| compound | symmetry | experiment | theory | result |
|---|---|---|---|---|
| VTi2ZrS8 | P2/m, #10 | - | DFT-PBEsol | D_calc 3.716 g cm⁻³; mean nearest-neighbor separation 2.379 angstrom; a 5.352 angstrom; b-axis lattice constant 3.368 angstrom; c-axis length 12.25 angstrom; angle β between the conventional lattice vectors a and c 90.35 ° |
| K | Im-3m | shear modulus = 1.3 GPa (bcc), Young's modulus = 3.4 GPa, C11 = 3.7 GPa (300 K), C12 = 3.3 GPa (single crystal) | revPBE | average DOS within approximately ±0.2 eV of the Fermi level 0.761 states/eV per atom; average Fermi velocity 8.397 10⁵ m/s; G_VRH 1.16 GPa; aggregate Young's modulus Y (VRH) 3.09 GPa; C11 3.60 GPa; C12 2.94 GPa |